First-principles data

Within PBEsol, LaSi<sub>2</sub>TaO<sub>8</sub> (I-4m2, #119) is found to have a V/N of 11.8 Å3/atom.
Within LDA, 1T-NbTe<sub>2</sub> (P-3m1, #164) (shear strain of +3.38% between the [1-100] and [0001] directions) is found to have a density of states within about 0.2 eV of the Fermi energy of 0.633 states/eV per atom, a ⟨v<sub>F</sub>⟩ of 4.689 10⁵ m/s, a strain energy of 2.159 meV atom⁻¹ and a shear stress of 0.821 GPa.
Within PBE, ordered TlCl<sub>0.5</sub>Br<sub>0.5</sub> (P4mm, #99) is found to have a ΔE<sub>f</sub> of -0.96 eV/atom.
Ni<sub>6</sub>TaHf (P-6m2, #187) was studied in MACE-MPA-0 (machine-learned potential), where its lowest zone-center optical phonon frequency (negative if imaginary) equals 84.93 1/cm.
In experiments on Al4CoLa (Pmma), a = 7.701, b = 4.082, c = 7.023 Å (diffraction, on the paper's own axes). In experiments on unstrained Al4CoLa (orthorhombic, Pmma), the density is 4.61 g/cm³. Within PBEsol, Al<sub>4</sub>CoLa (Pmma, #51) (uniaxial strain ε = -2.4% along [001]) is found to have an a of 7.664 Å, a b lattice parameter of 4.049 Å, a unit-cell parameter c of 6.758 Å, a crystallographic density D<sub>x</sub> of 4.842 g/cm³, an avg. NN distance r<sub>NN</sub> of 2.524 Å and a minimum first-shell coordination distance d<sub>min</sub> of Co of 2.286 Å.
In<sub>3</sub>GaP<sub>3</sub>Bi (Pmm2, #25) was studied in PBEsol, where its crystallographic density D<sub>x</sub> equals 5.615 g/cm³, its avg. NN distance r<sub>NN</sub> equals 2.518 Å, its a equals 4.180 Å, its b lattice parameter equals 8.494 Å, its unit-cell parameter c equals 5.964 Å and its avg. NN distance at the Bi site (4 neighbors) equals 2.825 Å.
HfSnO<sub>2</sub>S (P4/mmm, #123) (P = 4 GPa) was studied in PBE, where its direction-averaged hole mass m<sub>h</sub> (harmonic mean) equals 0.131 mₑ.
BeLa3PS4 (P-43m) (+2.4% biaxial strain in the (111) plane) was studied in AM05, where its computed electronic band gap equals 1.53 eV.
ordered NiGe<sub>0.5</sub>Si<sub>0.5</sub> (Pmm2, #25) (uniaxial strain ε = +2.4% along [001]) was studied in PBEsol, where its density of states within about 0.2 eV of the Fermi energy equals 0.319 states/eV per atom, its ⟨v<sub>F</sub>⟩ equals 5.963 10⁵ m/s and its uniaxial tensile stress (negative in compression) equals 6.246 GPa.
Within PET-OMat-S+D3(BJ) (machine-learned potential), ordered In<sub>0.5</sub>Ga<sub>0.5</sub>Se (P6<sub>3</sub>mc, #186) (-1.5% (0001) biaxial strain) is found to have a strain energy of 3.571 meV atom⁻¹ and a mean in-plane stress (negative in compression) of -1.452 GPa.
NiPdPtFe (Pmmm, #47) (uniaxial strain ε = +1% along [010]) was studied in PBE, where its magnetic moment per atom equals 1.19 μ_B/atom.
As measured, BiFeO3 (perovskite, R3c) has a density of 8.331 g/cm³ (from unit-cell volume). BiFeO3 (R3m) was studied in PBE, where its a equals 5.667 Å, its unit-cell parameter c equals 7.172 Å, its crystallographic density D<sub>x</sub> equals 7.813 g/cm³ and its avg. NN distance r<sub>NN</sub> equals 1.982 Å.
Within PBE, willemite-II Si<sub>3</sub>N<sub>4</sub> (I-43d, #220) (+2% (001) biaxial strain) is found to have a strain energy of 8.794 meV atom⁻¹ and a mean in-plane stress (negative in compression) of 7.358 GPa.
NdLaH<sub>6</sub> (R-3m, #166) (-3% [11-20] uniaxial strain, lateral dimensions fixed) was studied in PBE, where its avg. NN distance r<sub>NN</sub> equals 2.309 Å, its minimum first-shell coordination distance d<sub>min</sub> of H equals 2.294 Å and its longest H–X distance (X = first-shell neighbor) equals 2.726 Å.
Within PBE, NbZr<sub>2</sub>O<sub>6</sub> (P-3m1, #164) (+3% (0001) biaxial strain) is found to have a computed electronic band gap of 0.00 eV.
Within MACE-MPA-0 (machine-learned potential), Nb<sub>3</sub>ZrHf<sub>2</sub>N<sub>6</sub> (P3m1, #156) (+1% (0001) biaxial strain) is found to have a strain energy of 2.113 meV atom⁻¹ and a mean in-plane stress (negative in compression) of 2.962 GPa.